Calculated properties

crystal & space group & case & functional & remark & result & experiment \\
\hline
Bi$_{5}$SbSeTe$_{8}$ & - & 2D sheet, under an in-plane biaxial strain of +1% & DFT (r2SCAN) & - & hole conductivity effective mass (directional harmonic mean) 0.668 m_e; strain energy E$_{s}$ 1.493 meV/atom; avg. in-plane σ$_{2D}$ (tension > 0) 0.747 N/m & - \\
hafnium titanium carbide HfTi$_{6}$C$_{7}$ & #166 & - & PET-OMat-S (machine-learned potential) & - & C44 167.7 GPa; Hill-averaged Poisson ratio 0.225; polycrystalline P-wave velocity 8.564 km s⁻¹; polycrystalline transverse sound velocity 5.099 km s⁻¹; elastic Debye temperature θ$_{D}$ 766.1 K & - \\
ordered In$_{0.5}$Ga$_{1.5}$O$_{3}$ & #8 & - & revPBE & doubtful: it includes the strain energy of another functional's geometry & E$_{f}$ -1.5 eV atom⁻¹ & - \\
hcp Li & - & +1% [11$\bar{2}$0] uniaxial strain & optB88-vdW & - & cell volume per atom 20 Å³ per atom & unstrained Li (P63/mmc): volume 21.34 Å³/atom (78 K, diffraction) \\
ordered CdS$_{0.75}$Se$_{0.25}$ & #156 & - & DFT-PBE & - & theoretical band gap E$_{g}$ 0.7 eV & - \\
cadmium zirconium oxide CdZrO$_{3}$ & #161 & +3% strain along the [1$\bar{1}$00] axis, no transverse cell relaxation & DFT-PBEsol & - & conduction-band effective mass 0.41 m_e & - \\
NiAg$_{2}$Al$_{3}$ intermetallic & #123 & - & WC & - & mean density of states in a window of roughly ±0.2 eV centred on E$_{F}$ 0.290 states/eV per atom & - \\
Hg2CdSeTe2 & I-4m2 & - & Stillinger-Weber (force field) & - & C44 20.94 GPa & - \\
PdPtSe$_{2}$S$_{2}$ & - & 2D sheet, uniaxial strain of +2.25% parallel to the shortest primitive vector, no Poisson relaxation & DFT-PBEsol & - & wavenumber of the lowest-lying optical phonon at the Brillouin zone centre (negative if imaginary) 93.12 cm^-1 & - \\
MnFe6Pt & P4/mmm & - & PET-OMat-S (machine-learned potential) & without LO-TO splitting & highest optical phonon frequency at Γ 290 cm^-1 & - \\
scandium sulfide ScS & #225 & lattice fixed to that of LaS & DFT-PBE & - & mean density of states in a window of roughly ±0.2 eV centred on E$_{F}$ 1.009 states/eV per atom; mean carrier speed at the Fermi energy 4.213 10⁵ m/s; G$_{Hill}$ 7.47 GPa; Young's modulus E in the Hill approximation 17.39 GPa; C11 10.61 GPa; C12 7.61 GPa & - \\
ordered Mg$_{0.75}$Zn$_{0.25}$O & #166 & - & WC & doubtful: it includes the strain energy of another functional's geometry & energy difference ΔE with respect to the C2/m phase 3.72 meV/atom & - \\
zirconium tungsten nitride ZrWN$_{2}$ & #174 & biaxially strained by -3% in the (0001) plane, cell otherwise fixed & SCAN & - & theoretical band gap E$_{g}$ 0.0 eV & - \\
GaAl$_{2}$PAs$_{2}$ & #156 & +0.75% biaxial strain parallel to (0001) & DFT-PBE & - & cell volume per atom 23 Å³ per atom & - \\
iridium indium phosphide IrInP & #216 & - & DFT (LDA) & - & mean density of states in a window of roughly ±0.2 eV centred on E$_{F}$ 0.502 states/eV per atom; mean carrier speed at the Fermi energy 5.835 10⁵ m/s & - \\
MgCd2PAs & P3m1 & +2.4% uniaxial strain along [11-20] & DFT-PBE & - & strain energy E$_{s}$ 1.367 meV/atom; σ (uniaxial, tension positive) 0.847 GPa & - \\